Computed values

ZrHfGe [P4/nmm] / DFT-r2SCAN / lowest Γ-point phonon frequency excluding acoustic modes (imaginary reported as negative) 100.0 cm⁻¹
ScHBrI [R3m] / rVV10 / lowest Γ-point phonon frequency excluding acoustic modes (imaginary reported as negative) 84.75 cm⁻¹
BaSi2 [P4332] / DFT-PBEsol (remark: without LO-TO splitting) / highest-frequency Γ mode without LO–TO splitting 369 cm⁻¹; vs measured: BaSi2 (orthorhombic, Pnma): highest zone-centre phonon = 486 cm⁻¹ (film, Raman microscopy)
Mn5HgS2Te4 [P3m1] / DFT-HSE06 (remark: not the ground state) / density ρ 4.890 g cm⁻³ / mean nearest-neighbour (NN) spacing 2.630 Å / lattice parameter a 4.406 Å / c 21.20 Å / ⟨d⟩ from the Mn site to its 4 NNs 2.671 Å
ReBa2H7 [Cm], biaxially strained by -0.8% in the (001) plane / DFT-PBEsol / static relative permittivity 11.8
Lu3YSb2S2 [Cm] / DFT-PBEsol / elastic Debye temperature θ_D 286.5 K
fluorite-type NiSi2 / DFT-HSE06 (remark: doubtful: it includes the strain energy of another functional's geometry) / ΔE_f -0.35 eV atom⁻¹; vs measured: formation enthalpy = -20.7 kcal/mol, or -0.299 eV/atom (CaF2 type)
LiS8 [P-1] / SCAN+rVV10 / cell volume per atom 20.9 Å³ per atom
RbK2Br3 [P-3m1] / SCAN / computed direct band gap 4.867 eV
Cd3BiClI2 [Pm] / HSE12s / computed direct band gap 0.639 eV / directional harmonic mean hole mass ⟨1/m_h*⟩⁻¹ 0.165 m0 / Voigt–Reuss–Hill shear modulus 5.97 GPa / Young's modulus (Voigt–Reuss–Hill average) 15.83 GPa / ν_VRH 0.326 / speed of sound (longitudinal, polycrystalline) 2.179 km s⁻¹
RhIrW2 [Pmm2] / DFT-HSE06 / DOS near E_F (about ±0.2 eV) 0.524 states/eV per atom / average electron speed at the Fermi level 6.275 10⁵ m/s / Voigt–Reuss–Hill shear modulus 175.7 GPa / Young's modulus (Voigt–Reuss–Hill average) 451.7 GPa / ν_VRH 0.286 / speed of sound (longitudinal, polycrystalline) 5.572 km s⁻¹
Zn2CdMgS4 [P-42m] / DFT-PBEsol / bulk modulus B 68 GPa
AlGaHfTi [Pmmm] / DFT-HSE06 / bulk modulus B 120 GPa
AlPtLaSi2 [I4mm] / SCAN+rVV10 / DOS near E_F (about ±0.2 eV) 0.323 states/eV per atom
Ti3NbN4 [Pmmm] / HISS / DOS near E_F (about ±0.2 eV) 0.323 states/eV per atom
Fe3Ni3Ga2 [Fmmm] / DFT-r2SCAN (remark: doubtful: the cell and its end members may not have kept one structure) / enthalpy of mixing ΔH_mix from the Pm-3m end members Fe3Ga and Ni3Ga 33.11 meV atom⁻¹
BeKAs [P-6m2] / RPA@r²SCAN / ΔE_f -0.53 eV atom⁻¹
L12 Rh3Sc, lattice fixed to that of TaRh3 / WC / computed band gap E_g 0.00 eV
Cu3Ti [Fm-3m] / r²SCAN-L / cell volume per atom 12.9 Å³ per atom
WC-type ZrS, biaxially strained by -2% in the (10-10) plane / DFT-r2SCAN / c 3.393 Å / density ρ 5.853 g cm⁻³ / mean nearest-neighbour (NN) spacing 2.611 Å / minimum distance from S to its nearest neighbors 2.611 Å / first-shell S bond distance (max.) 2.629 Å / ε_zz (z normal to the (10-10) plane) 1.719 %; vs measured: unstrained ZrS (P-6m2): a = 3.446, c = 3.445 Å (powder)
V3ZrC4 [Pmm2], lattice fixed to that of TiV3C4 / DFT-HSE06 (remark: without LO-TO splitting) / highest-frequency Γ mode without LO–TO splitting 785 cm⁻¹
InPt2Fe [P4/mmm] / HISS (remark: not the ground state) / DOS near E_F (about ±0.2 eV) 0.203 states/eV per atom / spin polarization near E_F 0.90 % / maximum local spin moment 3.566 μ_B
GaAl2InAs2Sb2 [Pm], biaxially strained by -0.75% in the (010) plane / HISS+SOC / cell volume per atom 26.6 Å³ per atom
Al2ZnW [I4/mmm] / OFR2 / cell volume per atom 14.5 Å³ per atom